Crystal; Space group; System; Method; Remark; Result; expt.
Ru3Si; Fm-3m; -; r²SCAN+SOC; -; net spin moment 0.76 μB per atom; -
SrCaPd2Al4Si2; C2; -2.4% biaxial strain parallel to (100); PET-OMat-S (machine-learned potential); -; "elastic strain energy 10.66 meV/atom; average in-plane stress (tensile positive) -3.710 GPa"; -
TaPdHg2; P4/mmm; -; PET-OMat-S (machine-learned potential); without LO-TO splitting; maximum zone-center phonon frequency (no LO-TO splitting) 135 1/cm; -
SiSe2; P6322; -; MVS; -; theoretical direct gap Eg,dir 1.401 eV; -
Tl2Al2Se3Te; Pm; -; HSE06+D3(BJ); doubtful: it includes the strain energy of another functional's geometry; heat of formation -0.49 eV/atom; -
C7H5BrO2; P21; -; rVV10; -; heat of formation -0.30 eV/atom; -
CaPd4O8; R-3m; -; PET-OMat-S (machine-learned potential); -; "isotropic shear modulus μ (Hill approximation) 33.57 GPa; Hill-averaged Young's modulus 88.28 GPa; second-order elastic constant C11 166.7 GPa; second-order elastic constant C12 81.43 GPa; second-order elastic constant C13 46.37 GPa; second-order elastic constant C33 88.35 GPa"; -
GdCo2Ge2; I4/mmm; -; LDA+U; -; "electronic density of states near the Fermi level (within about 0.4 eV) 0.725 states/eV per atom; highest spin moment of any atom 6.940 Bohr magnetons"; -
Ti4Ta4TeSe3; I4mm; -; HSEsol; -; theoretical bandgap energy 0.00 eV; -
UNi2Ge2; I4/mmm; -; r²SCAN; not the ground state; "electronic density of states near the Fermi level (within about 0.2 eV) 1.186 states/eV per atom; DOS spin polarization near EF 0.10 %; highest spin moment of any atom 2.372 Bohr magnetons"; -
vacancy-ordered double perovskite Cs2TeBr6; Fm-3m; +1.5% uniaxial strain along [001], other dimensions held; r²SCAN0; -; theoretical bandgap energy 3.61 eV; unstrained Cs2TeBr6 (Fm-3m): optical gap = 2.2 eV (optical)
ordered Sr0.5Ca0.5O; P-3m1; -; HSE06; -; theoretical direct gap Eg,dir 4.790 eV; -